First-principles data

PET-MAD-S 1.6 (machine-learned potential) run on TiNbGe₂Si₂ in #22 finished: GH = 106.8 GPa, isotropic Young's modulus in the Voigt–Reuss–Hill (VRH) scheme = 254.9 GPa
r²SCAN run on CdF2 in P42/mnm finished: density = 5.402 g cm⁻³, average nearest-neighbor distance ⟨dNN⟩ = 2.221 Å, a-axis length = 5.116 Å, c = 3.533 Å, smallest separation between any cadmium atom and another atom = 2.221 Å [experiment: CdF2 (Fm-3m): density = 6.33 g/cm³ (298 K)]
GGA-PBE run on hexagonal tungsten trioxide in #191, at 5 GPa finished: theoretical band gap = 0.7 eV [experiment: WO3 (hexagonal, P6/mmm): band gap = 2.74 eV (nanostructure, UV-vis diffuse reflectance)]
GGA-PBE run on BaHfFe₂Si₂ in #99 finished: lowest zone-center optical phonon frequency (negative if imaginary) = 78.98 1/cm